Computed values

[DFT-HSE06] HgZn2S2Te (space group P3m1) (remark: doubtful: the k-mesh, or the interpolation on it, may be too coarse): theoretical widest DOS gap near the Fermi level EF = 0.283 eV, theoretical energy of the lowest unoccupied state relative to the highest occupied state = 0.283 eV
[SevenNet-l3i5+D3(BJ) (machine-learned potential)] In4Se3S (space group P3m1): VRH shear modulus G = 12.51 GPa, Young's modulus E in the Hill approximation = 33.03 GPa, single-crystal elastic constant C11 = 64.76 GPa, single-crystal elastic constant C12 = 33.06 GPa, single-crystal elastic constant C13 = 13.36 GPa, single-crystal elastic constant C33 = 40.95 GPa
[DFT-PBEsol] NbFe (space group Pm-3m): mean atomic volume = 13.9 Å³/atom
[DFT-r2SCAN] Co2Pt6Ni (space group Fmmm), (010) face, slab thickness = 11.2 Å: E_surf = 1.69 J/m^2
[rVV10] Mg3ZnO4 (space group P4/nmm), (100) face, slab thickness = 6.0 Å: electron affinity (EA) = 3.66 eV
[DFT-PBEsol] TiNi2ZnAl4 (space group C2/m), Mn replacing Ti, on 1 of 4 sublattice sites: a = 5.509 Å, lattice parameter b = 5.510 Å, lattice constant c = 7.511 Å, average distance from the dopant site to its 12 nearest neighbors = 2.736 Å, atomic volume change ΔΩ/Ω0 = -1.409 %
[DFT-r2SCAN] BaThSb2 (space group R-3m): effective mass of electrons = 0.23 m0
[BLYP] Ir3Ni (space group P-6m2), (11-20) face, slab thickness = 4.0 Å: work function = 4.03 eV
[DFT-HSE06] La2HfZrPt2 (space group Ibam), (001) face, slab thickness = 9.3 Å: average DOS within approximately ±0.2 eV of the Fermi level = 0.806 states/eV per atom
[r2SCAN+SOC] Ag5CuSn2 (space group Fmm2): average DOS within approximately ±0.4 eV of the Fermi level = 0.264 states/eV per atom
[r2SCAN+SOC] Sc6Au5Ga (space group C2/m): average DOS within approximately ±0.4 eV of the Fermi level = 0.654 states/eV per atom
[r2SCAN+D3(BJ)] Ga2Se3 (space group C2/m), 2D form, 1L: electron affinity (EA) = 3.83 eV
[DFT-r2SCAN] TiW7 (space group P4/mmm), vanadium replacing Ti, on 1 of 4 sublattice sites: a = 4.469 Å, lattice constant c = 6.319 Å, average distance from the dopant site to its 8 nearest neighbors = 2.714 Å, atomic volume change ΔΩ/Ω0 = -0.370 %
[DFT-r2SCAN] Hf2MoPt (space group Fm-3m), Zr replacing Hf, 6.25% Zr doping: a = 6.573 Å, average distance from the dopant site to its 8 nearest neighbors = 2.856 Å, atomic volume change ΔΩ/Ω0 = 0.203 %
[DFT-HSE06] Zn2PBr (space group I-42d), neutral Br vacancy, 32-atom cell (remark: doubtful): total spin moment ms of the cell = 0.500 Bohr magnetons, largest on-site spin moment = 0.021 Bohr magnetons
[DFT-r2SCAN] Ga6AlP4As3 (space group Imm2), Ge replacing P (site 2 of 4), on 1 of 8 sublattice sites: substitution energy = 1.67 eV
[rev-vdW-DF2] Sr7CaSb2As2 (space group Imma), pair in the far arrangement (remark: doubtful: it includes the strain energy of another functional's geometry): energy change ΔE on forming the pair from isolated defects = -0.028 eV
[r2SCAN+SOC] FePd4 (space group I4/m), (110) face, slab thickness = 4.3 Å (remark: doubtful: it includes the strain energy of another functional's geometry): E_surf = 1.91 J/m^2
[HISS] MgLu2TiO6 (space group R-3), (11-20) surface, 5.4 Å film: electron affinity (EA) = 2.00 eV
[BEEF-vdW] Pu4S3OF4 (space group I-42m): magnetic moment = 1.67 Bohr magnetons per atom
[DFT-PBEsol] Ag3CdHg2P3S12 (space group C2): effective mass of electrons = 0.26 m0
[DFT (LDA)] Co4PdSe8 (space group I-4m2), Al replacing Co, on 1 of 8 sublattice sites: average DOS within approximately ±0.4 eV of the Fermi level = 0.709 states/eV per atom
[DFT-HSE06] α-Mg2C3: a = 5.266 Å, lattice parameter b = 6.395 Å, lattice constant c = 3.717 Å [experimental value: a = 5.279 Å (powder X-ray diffraction, on the paper's own axes)]
[DFT-r2SCAN] SrCaInN (space group Cmcm), (110) face, slab thickness = 10.6 Å: E_surf = 0.90 J/m^2
[DFT-HSE06] BaPdGe (space group P213): average DOS within approximately ±0.4 eV of the Fermi level = 0.254 states/eV per atom
[EV93] Rh4Co (space group I4/m), (110) surface, 4.2 Å film: average DOS within approximately ±0.2 eV of the Fermi level = 1.611 states/eV per atom, spin polarization around the Fermi energy = -7.65 %, largest on-site spin moment = 2.136 Bohr magnetons
[DFT-r2SCAN] SrHfO3 (space group R-3c), neutral Hf vacancy, 30-atom supercell, referenced to the pure elements (remark: doubtful: the cell's symmetry or starting geometry may have kept it from a lower structure): E_f = 18.17 eV
[MS-PBEl] Mg2NiO3 (space group P-3m1), (11-20) face, slab thickness = 8.9 Å (remark: doubtful: it includes the strain energy of another functional's geometry): E_surf = 2.08 J/m^2
[DFT-r2SCAN] LiPoO2Br (space group P21/m), (010) surface, 8.2 Å film: theoretical energy band gap = 3.17 eV
[DFT (LDA)] LaNiGeN (space group P4/nmm), (100) face, slab thickness = 5.7 Å (remark: doubtful: it includes the strain energy of another functional's geometry): E_surf = 1.57 J/m^2
[DFT-PBEsol] BaPdO3 (space group C2/m): formation energy from the elements = -1.60 eV atom⁻¹
[DFT-PBEsol] Cs2CuAuCl2Br4 (space group I4/mmm) (remark: without LO-TO splitting): highest Γ-point phonon frequency = 379 cm-1